Computed values

| formula | symmetry | case | method | remark | result | experiment |
|---|---|---|---|---|---|---|
| rock salt NaF | - | - | r2SCAN | - | volume per atom 12 Å^3/atom | volume = 12.44 Å³/atom (303 K, diffraction) |
| trigonal MgMnMo$_2$N$_4$ | P-3m1 | - | LDA | - | formation energy from the elements -0.9 eV/atom | - |
| delafossite PdCoO$_2$(11-20) slab | R-3m | d$_{slab}$ = 7.0 Å | LDA | - | average DOS within approximately ±0.2 eV of the Fermi level 0.552 states/eV per atom | - |
| tetragonal ZrO$_2$(1 0 0) slab | - | d$_{slab}$ = 3.6 Å | PBEsol | doubtful: it includes the strain energy of another functional's geometry | E$_{surf}$ 0.9 J m-2 | ZrO2 (tetragonal, P42/nmc): mean surface energy = 0.9 J/m² (powder, nanostructure, surface enthalpy, nanocrystalline, area from XRD crystallite size, oxide melt solution calorimetry) |
| BTaO4 | I41/amd | - | PET-MAD-S 1.6 (machine-learned potential) | - | volume per atom 9 Å^3/atom | volume = 8.82 Å³/atom (diffraction) |
| monoclinic SnGe$_7$SSe$_7$ | Pm | neutral vacancy on the selenium sublattice (site 4 of 7), supercell size: 32 atoms | r²SCAN+rVV10 | - | calculated largest gap near E$_F$ 0.816 eV; calculated highest occupied to lowest unoccupied eigenvalue gap 0.816 eV | - |
| NbMoSe2Te2 | P-6m2 | As substituting for Te, 1 in 8 | PBE+D3(BJ) | - | substitutional energy 0.5 eV | - |
| rhombohedral RbO$_3$Br(11-20) slab | R3m | d$_{slab}$ = 9.2 Å | r²SCAN+D3(BJ)-ATM | - | E$_{surf}$ 0.3 J m-2 | - |
| monoclinic ZrTaVSi$_6$ | P2 | - | MACE-MPA-0 (machine-learned potential) | - | K$_0$ 188 GPa | - |
| rhombohedral KO$_3$Br(11-20) slab | R3m | d$_{slab}$ = 17.8 Å | PBEsol+D3 | - | valence band maximum below the vacuum level 6.3 eV | - |
| trigonal ordered Mg$_{0.5}$Cd$_{0.5}$S(11-20) slab | P3m1 | d$_{slab}$ = 8.2 Å | PBEsol | - | average nearest-neighbor distance ⟨d$_{NN}$⟩ 2.418 angstrom; separation of the film's two opposite outermost atomic planes 6.586 angstrom; shortest nearest-neighbor distance 2.372 angstrom | - |
| hexagonal Co$_3$Si | P6$_3$/mmc | iron atom occupying a cobalt lattice site, 1 out of 18 | PBEsol | - | average DOS within approximately ±0.4 eV of the Fermi level 1.302 states/eV per atom; spin polarization near E$_F$ -4.81 %; total spin moment m$_s$ of the cell 3.204 Bohr magnetons; highest spin magnetic moment among all atomic sites 1.795 Bohr magnetons | - |
| half-Heusler ZrCoSb | F-43m | Te substituting for Sb, 1 in 8 | PBE | doubtful | total spin moment m$_s$ of the cell 0.150 Bohr magnetons; highest spin magnetic moment among all atomic sites 0.016 Bohr magnetons | - |
| rhombohedral ordered Ga$_{0.5}$Sc$_{0.5}$N(11-20) slab | R3m | d$_{slab}$ = 9.9 Å | PBEsol | - | E$_{surf}$ 1.5 J m-2 | - |
| tetragonal ordered PbSe$_{0.25}$Te$_{0.75}$ | P4/mmm | - | r2SCAN | - | calculated largest gap near E$_F$ 0.653 eV; calculated highest occupied to lowest unoccupied eigenvalue gap 0.653 eV | - |
| trigonal Si$_3$CGe$_2$ | P3m1 | neutral carbon on the silicon site (next to 4 Ge), 24-atom cell, chemical potentials of the pure elements | SevenNet-l3i5 (machine-learned potential) | - | E$_{form}$ 1.0 eV | - |